Ba2ZnB6O12 (P-1): calculated and measured properties

Volume: calculated: r2SCAN meta-GGA 12.35 Å³/atom | measured: 12.31 Å³/atom (diffraction)